Within LDA+U, ZnO (zinc oxide) (space group P42/mmc) is found to have an atomic volume of 11.5 Å3/atom. Experimentally, ZnO (P63mc) has a volume of 11.90 Å³/atom (298 K, diffraction).
the Rh-Cu compound RhCu2 (space group P-3m1) was studied in rSCAN, where its theoretical energy gap equals 0.00 eV.
Nb4ZnAlC2 (niobium zinc aluminum carbide) (space group P-6m2) was studied in SevenNet-0 (machine-learned potential), where its c44 equals 52.69 GPa, its ν_H equals 0.348, its v_L (polycrystal) equals 5.548 km s⁻¹, its aggregate shear-wave velocity V_S equals 2.676 km s⁻¹ and its Θ_D (elastic) equals 364.5 K.
Zn2SnPbSb4 (zinc tin lead antimonide) (space group I-4) was studied in HISS (remark: doubtful), where its theoretical energy gap equals 0.31 eV.
Within DFT (PBEsol), Cd4Zn3S7 (cadmium zinc sulfide) (space group R3m) is found to have a Θ_D (elastic) of 260.7 K.
Within SCAN, Hf2ZnCd (space group P4/mmm) (remark: doubtful: the average over energy may be far from the value at the Fermi level itself, and can even change the other way) is found to have an electronic DOS in a window of about ±0.2 eV centered on the Fermi energy of 0.766 states/eV per atom.
Within r2SCAN meta-GGA, TiO2-II (space group Pbcn) (+1.2% uniaxial strain along [010]) is found to have an E_strain of 0.999 meV/atom and a longitudinal stress in uniaxial tension (+) or compression (−) of 2.596 GPa.
Within r²SCAN0, Sc5BN6 (space group P2/m) is found to have a theoretical energy gap of 2.13 eV.
the Mg-La-Au-Ga compound MgLaAuGa (space group F-43m) was studied in r2SCAN meta-GGA, where its lowest optical phonon frequency at Γ (imaginary shown as negative) equals 72.16 cm⁻¹.
the Nb-Pt compound NbPt2 (space group Immm) was studied in HSE06 hybrid DFT, where its lowest optical phonon frequency at Γ (imaginary shown as negative) equals 107.9 cm⁻¹.
LiZrNO (space group P-6m2) was studied in DFT (PBEsol), where its atomic volume equals 12.0 Å3/atom.
Within r²SCAN+D3(BJ), Li5CuO4 (space group C2/m) is found to have a lowest optical phonon frequency at Γ (imaginary shown as negative) of 253.2 cm⁻¹, a mean high-frequency relative permittivity of 4.107 and a long-wavelength index of refraction (isotropic average) of 2.026.
Within r2SCAN meta-GGA, ordered BaS0.2Se0.8 (space group Immm) (+2.4% [010] uniaxial strain) is found to have a cell length a of 4.651 Å, a unit cell dimension b of 6.766 Å, a c-axis lattice parameter of 23.27 Å, a density ρ of 4.691 g/cm^3, an average nearest-neighbor distance of 3.276 Å and a min. S–1NN distance of 3.231 Å.
Within PBEsol+DMFT, the Ta-V-Cr compound Ta10VCr (space group C2/m) is found to have a largest long-lived d-shell local moment in the paramagnetic state of 0.521 μ_B, a max. d-shell μ_inst of 1.971 μ_B and a quasiparticle mass renormalization of 1.103.
In3Se (space group R-3m) was studied in r2SCAN meta-GGA, where its ρ(300 K) equals 29.4 uOhm cm.
Within PET-OMat-S (machine-learned potential), Ta2CrFe (space group Fm-3m) (+2% biaxial strain in the (001) plane) is found to have a lowest optical phonon frequency at Γ (imaginary shown as negative) of 147.2 cm⁻¹.
CdThBr6 (cadmium thorium bromide) (space group C2/m) was studied in TASK, where its electron effective mass m* equals 1.90 m₀.
Within HSE06 hybrid DFT, TaTiRu3Co3 (space group P4mm) is found to have a formation enthalpy of 0.04 eV per atom.
V6PtAl (space group Pm-3) was studied in PET-MAD-S 1.6 (machine-learned potential), where its bulk modulus B_0 equals 177 GPa.
MgLaScCd (space group Imm2) was studied in HSE06 hybrid DFT, where its electronic DOS in a window of about ±0.4 eV centered on the Fermi energy equals 0.799 states/eV per atom.
SrAlInSnO6 (space group R3) (under biaxial strain of +1% in the (11-20) plane) was studied in r²SCAN+D3(BJ), where its theoretical smallest valence-to-conduction band gap at the same k-point equals 3.506 eV.
Within r2SCAN meta-GGA, the Zr-Cd-Ag compound Zr4CdAg (space group P4/mmm) is found to have an atomic volume of 21.9 Å3/atom.
BaScCu2Ge2 (space group P-3m1) was studied in r2SCAN meta-GGA, where its formation enthalpy equals -0.61 eV per atom.
Within HSE06 hybrid DFT, Zr2As (zirconium arsenide) (space group I4/mmm) (+1% [001] uniaxial strain) is found to have a lowest optical phonon frequency at Γ (imaginary shown as negative) of 96.21 cm⁻¹.
Within DFT (PBEsol), 27R-SiC (space group R3m) (+1% uniaxial strain along [0001]) is found to have an atomic volume of 10.4 Å3/atom. In the lab, unstrained SiC (27-layer polytype, R3m) shows a volume of 10.34 Å³/atom (diffraction).
Sc2S3 (scandium sulfide) (space group Immm) was studied in DFT (PBEsol), where its bulk modulus B_0 equals 62 GPa.
Within r²SCAN+D3(BJ)-ATM, ordered SnZr0.5Ti0.5S2Se2 (space group C2/m) is found to have an electronic DOS in a window of about ±0.4 eV centered on the Fermi energy of 0.181 states/eV per atom.
Within PBE0-1/3, c-BN (-0.5% [111] uniaxial strain) is found to have a theoretical energy gap of 7.24 eV. Experiment gives unstrained BN (cubic, F-43m) a band gap of 6.4 eV.
ordered In0.5Ga0.5S (space group P21/m) (under biaxial strain of +2.4% in the (010) plane) was studied in HSE06 hybrid DFT, where its atomic volume equals 30.5 Å3/atom.
Within DFT (PBEsol), SO2 (space group Fdd2) is found to have an atomic volume of 20.6 Å3/atom. Experiment gives SO2 (Aea2) a volume of 18.45 Å³/atom (143 K, diffraction).
Within PBEsol+SOC, the Co-Al compound CoAl7 (space group Fm-3m) is found to have an electronic DOS in a window of about ±0.2 eV centered on the Fermi energy of 0.534 states/eV per atom.
Al3PSb2 (space group I-4m2) (ε_biax = +1% in the (110) plane, all other strains zero) was studied in r²SCANh, where its theoretical smallest valence-to-conduction band gap at the same k-point equals 1.596 eV.